Compound & Space group & Case & measured & Functional & Remark & Result \\
\hline
Co & Fm-3m, No. 225 & - & Co (cubic close-packed (fcc), nanocrystalline, Fm-3m): ordered moment 1.8 μB (film, 21.6 nm, for Co, 300 K, SQUID magnetometry) & LAK & - & D(E) averaged from about 0.4 eV below to about 0.4 eV above E$_{F}$ 0.618 states/eV per atom; spin polarisation in the vicinity of the Fermi level -61.54 %; maximum site-projected spin moment 1.924 μB \\
Ti$_{3}$Se$_{4}$ & P6$_{3}$/m, No. 176 & V$_\text{Se}^{×}$ defect (6-fold site), 28-atom cell & - & GFN1-xTB (tight binding) & doubtful: it relaxed to a cell whose proportions differ from the given one's by over 8% & D(E) averaged from about 0.4 eV below to about 0.4 eV above E$_{F}$ 2.434 states/eV per atom \\
Ti$_{2}$CoNiSi$_{2}$ & Pmn2$_{1}$, No. 31 & Ni$_\text{Ti}^{×}$ defect (site 2 of 2), 24-atom cell & - & r2SCAN meta-GGA & doubtful: the average over energy may be far from the value at the Fermi level itself, and can even change the other way & D(E) averaged from about 0.4 eV below to about 0.4 eV above E$_{F}$ 0.730 states/eV per atom \\
TaNbN$_{2}$ & P-6m2, No. 187 & Nb$_\text{Ta}^{×}$ defect, 48-atom cell & - & r2SCAN meta-GGA & - & D(E) averaged from about 0.4 eV below to about 0.4 eV above E$_{F}$ 0.164 states/eV per atom \\
Si$_{5}$C$_{4}$Ge & Cm, No. 8 & B$_\text{Si}$ defect (site 3 of 5), 1 in 15 & - & DFT (PBE) & - & D(E) averaged from about 0.4 eV below to about 0.4 eV above E$_{F}$ 0.065 states/eV per atom \\
SnSiGe2 & R3m & neutral Si vacancy, 28-atom cell & - & DFT (PBE) & - & D(E) averaged from about 0.4 eV below to about 0.4 eV above E$_{F}$ 0.214 states/eV per atom \\
ReWMo2O12 & I4mm & - & - & r2SCAN meta-GGA & - & D(E) averaged from about 0.4 eV below to about 0.4 eV above E$_{F}$ 0.136 states/eV per atom \\
Co2Ni2Si7Ge & Fmm2 & neutral B interstitial, 24-atom cell & - & r2SCAN meta-GGA & - & D(E) averaged from about 0.4 eV below to about 0.4 eV above E$_{F}$ 0.192 states/eV per atom \\
TaMoSe$_{4}$ & - & Bi$_\text{Ta}$ defect in a sheet, 16.7% Bi & - & DFT (PBE) & - & D(E) averaged from about 0.4 eV below to about 0.4 eV above E$_{F}$ 0.422 states/eV per atom \\
CsW2O6 & Fd-3m & - & - & DFT-LDA & - & D(E) averaged from about 0.4 eV below to about 0.4 eV above E$_{F}$ 0.503 states/eV per atom \\
InBP$_{2}$ & R3m, No. 160 & B$_\text{P}^{×}$ defect (3-fold site), 28-atom cell & - & DFT-LDA & - & D(E) averaged from about 0.4 eV below to about 0.4 eV above E$_{F}$ 0.151 states/eV per atom \\
Ni2Si & Pnma & Au substituting for Ni (site 2 of 2), 12.5% Au & - & r2SCAN meta-GGA & - & D(E) averaged from about 0.4 eV below to about 0.4 eV above E$_{F}$ 0.404 states/eV per atom \\
Mg3Li2Au & P-3m1 & neutral Mg vacancy (8-fold site), 36-atom cell & - & DFT (PBEsol) & - & D(E) averaged from about 0.4 eV below to about 0.4 eV above E$_{F}$ 0.371 states/eV per atom \\
α-Ta$_{2}$C & P-3m1, No. 164 & B$_\text{C}$ defect, 1 in 9 & - & DFT (PBEsol) & doubtful: the average over energy may be far from the value at the Fermi level itself, and can even change the other way & D(E) averaged from about 0.4 eV below to about 0.4 eV above E$_{F}$ 0.316 states/eV per atom \\
Hf2TiC3 & P-3m1 & neutral C interstitial, 24-atom cell & - & RPBE & - & D(E) averaged from about 0.4 eV below to about 0.4 eV above E$_{F}$ 0.192 states/eV per atom \\
ScCu$_{2}$N$_{2}$I & P-6m2, No. 187 & V$_\text{N}^{×}$ defect, 24-atom cell & - & DFT (PBEsol) & - & D(E) averaged from about 0.4 eV below to about 0.4 eV above E$_{F}$ 0.477 states/eV per atom \\